Formula; Symmetry; Functional; Remark; Result; expt.
LaAgSb2; P4/nmm; PBE+D3; -; volume per atom 26 Å³/atom; -
Fe2P-type Pt2Ge; P-62m; LAK; -; formation energy per atom -0.3 eV atom⁻¹; -
La3LuSe6; Pnnm; PBE0; -; formation energy per atom -2.3 eV atom⁻¹; -
rock-salt CoO; Fm-3m; vdW-DF-cx; -; μ_spin(Co) 2.29 Bohr magnetons; ordered moment = 3.8 μB (for Co, bulk)
BaCuSeF; P4/nmm; PBE0; -; volume per atom 21 Å³/atom; -
PbBi2S4; Pnma; MS2; -; bulk elastic modulus 27 GPa; bulk modulus = 43.9 GPa (galenobismutite, single crystal, single-crystal X-ray diffraction)
rock-salt barium selenide; -; HSEsol; -; "shear modulus (isotropic average) 23.8 GPa; aggregate Young's modulus 59.9 GPa; ν_iso 0.258; second-order elastic constant C11 94.9 GPa; second-order elastic constant C12 14.4 GPa; second-order elastic constant C13 14.4 GPa"; -
NiWO4; P2/c; HSE06+D3; "D3 may have made this false; of the electrons alone, at long wavelengths"; "refractive index n 2.22; birefringence 0.119"; -
orthorhombic silicon phosphide; Cmc21; rev-vdW-DF2; -; formation energy per atom -0.1 eV atom⁻¹; formation enthalpy = -0.321 eV/atom (298 K, relative to white phosphorus)
M-fergusonite samarium niobate; -; PBE+D3; -; optical dielectric constant 4.78; -
zinc-blende CdS; F-43m; r2SCAN+D3; -; calculated direct band gap 1.58 eV; band gap = 2.42 eV (sphalerite, 298 K)
zinc-blende HgSe; F-43m; BEEF-vdW; -; volume per atom 32 Å³/atom; volume = 28.07 Å³/atom (diffraction)
lanthanum rhodate (LaRhO3); Pnma; HSE06+D3; -; formation energy per atom -2.4 eV atom⁻¹; -
K2PdSe10; Pbam; GGA-PBE; -; "cell parameter a 8.584 Å; lattice parameter b 16.843 Å; cell parameter along the c axis 11.436 Å"; -
ZrSeS; P3m1; r²SCAN; -; formation energy per atom -1.7 eV atom⁻¹; -
hafnium germanate (HfGeO4); I41/a; BLYP; -; formation energy per atom -2.6 eV atom⁻¹; -
hedenbergite (CaFeSi2O6); -; GGA-PBEsol; -; calculated VBM–CBM gap 0.3 eV; -
Hg3Se2Br2; C2/m; SCAN; -; formation energy per atom -0.4 eV atom⁻¹; -
cubic Laves phase TaCo2; -; revPBE; -; magnetic moment 0.2 μ_B/atom; -
MgAgAs-type hafnium nickel tin; -; LDA; -; formation energy per atom -0.7 eV atom⁻¹; -
AuGa2; Fm-3m; r²SCAN; -; formation energy per atom -0.2 eV atom⁻¹; -
rock-salt TiN; Fm-3m; RPBE; the same as without the splitting, since it is a metal in RPBE; highest phonon frequency as q → 0 including the nonanalytic term 488 cm⁻¹; -
Tl2Hg3S4; C2/c; HSE06+D3; -; formation energy per atom -0.3 eV atom⁻¹; -
double perovskite Sr2InNbO6; P21/c; BLYP; of the electrons alone, at long wavelengths; "refractive index n 2.17; birefringence 0.0101"; -